trigonal Co1 O6 Pd1 Sr1 in P312 by r2SCAN => V/N 13 Å^3/atom
C6H18N8O6S2 in P-1 by SevenNet-0+D3(BJ) (machine-learned potential) => V/N 9 Å^3/atom; vs experimental value: volume 9.19 Å³/atom (100 K, diffraction)
monoclinic Nb1 Si4 Ta2 W2 in C2/m by PBEsol => V/N 15 Å^3/atom
Ga2Al2B3P7 in R3m by PBEsol => V/N 16 Å^3/atom
IrGe2 in Fm-3m by HSE06 => V/N 17 Å^3/atom
monoclinic Ge1 Si1 Ti1 in P2/c, -4.5% biaxial strain in the (010) plane by PBEsol => V/N 14 Å^3/atom
α-cristobalite germanium dioxide, +2% uniaxial strain along [100] by HSE06 => V/N 16 Å^3/atom; vs experimental value: unstrained GeO2 (P42/mnm): volume 9.26 Å³/atom (diffraction)
tetragonal Bi1 Lu2 O2 in I4/mmm, at 2.5 GPa by MACE-MPA-0 (machine-learned potential) => V/N 18 Å^3/atom